DFT (PBE) run on InAu7O4 (#12) finished: calculated min. direct gap = 0.629 eV
r2SCAN+D4 run on AlB3As4 (#44) finished: calculated min. direct gap = 0.982 eV
LAK run on ZrSiC2 (#156) finished: calculated min. direct gap = 1.282 eV
HSE06@PBE run on K4BeAs2 (#166) finished: calculated min. direct gap = 1.616 eV
r2SCAN+rVV10 run on ordered Sn0.625Ge0.375O (#44), ε_biax = +0.75% in the (001) plane finished: calculated min. direct gap = 0.768 eV
GW (G0W0@PBE) run on rutile SnO2 (P42/mnm), +1% biaxial strain in the (001) plane finished: calculated min. direct gap = 1.707 eV [lab value: unstrained SnO2 (rutile, P42/mnm): band gap 3.7 eV (0 K)]
SCAN run on Mg2TaSb3O12 (Cmm2) finished: calculated min. direct gap = 2.589 eV
HSE06@PBE run on Ga5AlAs6 (#156), under uniaxial strain of +1.6% in the [1-100] direction finished: calculated min. direct gap = 0.840 eV
HSE03 run on SnSb2Te4, nanosheet finished: calculated min. direct gap = 0.866 eV
PBE0 run on YScGaN3 (#156), using the YScInN3 cell parameters finished: calculated min. direct gap = 3.471 eV
PBE0 run on ScNbO4 (scandium orthoniobate) (#115) finished: calculated min. direct gap = 4.239 eV [lab value: ScNbO4 (monoclinic wolframite-type, P2/c): band gap 4.8 eV (powder, UV-vis diffuse reflectance)]
WC run on ordered Mg0.25Cd0.25Zn0.5S (#156), (0001) biaxial strain, ε∥ = +1.5%, ε⊥ = 0 finished: calculated min. direct gap = 1.668 eV
HSE06@PBE run on ordered LiTa0.5Nb0.5O3 (#146), (0001) biaxial strain, ε∥ = +2%, ε⊥ = 0 finished: calculated min. direct gap = 5.404 eV
HSE06@PBE run on ordered Rb0.5Na0.5F (#166) finished: calculated min. direct gap = 7.677 eV
PBE0 run on cubic cadmium(II) selenide (#216) finished: calculated min. direct gap = 2.112 eV [lab value: band gap 1.7 eV (zincblende, 300 K)]
PBE0@PBE run on In4Se3S (P3m1) finished: calculated min. direct gap = 1.829 eV